Benchmark for PbCrO4 (P21/c)

Pressure slope of the gap
- measured: -46 meV/GPa (by optical absorption, on a natural single crystal)
- calculated, DFT-r2SCAN: -63 meV/GPa

Static dielectric constant
- measured: 9.6 (crocoite)
- calculated, DFT-r2SCAN: 25.5

Density
- measured: 6.1 g/cm³ (crocoite, from unit cell)
- measured: 5.99 g/cm³ (crocoite, mean value for natural mineral)
- measured: 6.12 g/cm³ (monoclinic, 288 K)
- measured: 6 g/cm³ (crocoite, specific gravity)
- calculated, DFT-r2SCAN: 6.09 g/cm³
- calculated, DFT-PBEsol: 6.195 g/cm³
- calculated, r2SCAN+rVV10: 6.25 g/cm³

Cohesive energy
- measured: 2519.2 kJ/mol, or 4.3516 eV per atom (298.15 K, atomisation enthalpy at 298 K)
- calculated, r2SCAN+rVV10: 4.84 eV/atom
- calculated, DFT-r2SCAN: 4.71 eV/atom

Band gap
- measured: 2.3 eV (monazite, monoclinic P21/n, optical absorption)
- calculated, PBE0: 3.82 eV
- calculated, DFT-PBEsol: 1.73 eV
- calculated, DFT-r2SCAN: 2.06 eV
- calculated, r2SCAN+rVV10, corrected for spin-orbit coupling: 1.89 eV
- calculated, DFT-PBE: 1.93 eV
- calculated, r2SCAN with spin-orbit coupling, on the r2SCAN structure: 1.99 eV
- calculated, mTASK, on the r2SCAN structure: 2.44 eV
- calculated, revTPSS: 1.87 eV
- calculated, r2SCAN+rVV10: 1.96 eV
- calculated, CAM-B3LYP, on the r2SCAN structure: 5.70 eV
- calculated, DFT-HSE06: 2.85 eV
- calculated, optB88-vdW: 1.82 eV
- calculated, PBEsol with its own U and V, on the r2SCAN structure: 2.61 eV
- calculated, r2SCAN with its own U and V, on the r2SCAN structure: 2.92 eV

Highest zone-center phonon (calculated without LO-TO splitting)
- measured: 879 cm⁻¹ (295 K, Raman scattering)
- calculated, DFT-r2SCAN: 925 cm⁻¹